Computed values

According to r2SCAN, tetragonal Sc3Cu2Li in P4/mmm, no. 123 has an atomic volume of 18.5 Å³/atom.
According to PBEsol, rhombohedral NiCr2TiO6 in R3, no. 146 has an atomic volume of 9.6 Å³/atom.
According to PBEsol, monoclinic Li5SbO5 in C2/m, no. 12 has an atomic volume of 9.7 Å³/atom. In experiments on Li5SbO5 (C2/m), the volume is 9.64 Å³/atom (diffraction).
At the r2SCAN+D3(BJ) level, monoclinic C14H10N2 in P21/c, no. 14 (under 2 GPa) shows an atomic volume of 8.1 Å³/atom. In experiments on C14H10N2 (P21/c) at ambient pressure, the volume is 9.51 Å³/atom (296 K, diffraction).
According to PBEsol, La4Pt2Pd2As3P in Cm (Imm2 order) has an atomic volume of 21.5 Å³/atom.
According to rev-vdW-DF2, trigonal NiPt3O8 in P-3m1, no. 164 (+1.5% (0001) biaxial strain) has an atomic volume of 11.4 Å³/atom.
At the MACE-MPA-0 (machine-learned potential) level, tetragonal B2AsP in P-4m2, no. 115 shows an atomic volume of 12.7 Å³/atom.
At the SevenNet-0 (machine-learned potential) level, trigonal SrCd2As2 in P-3m1, no. 164 (-0.8% axial strain in the [0001] direction) shows an atomic volume of 26.6 Å³/atom.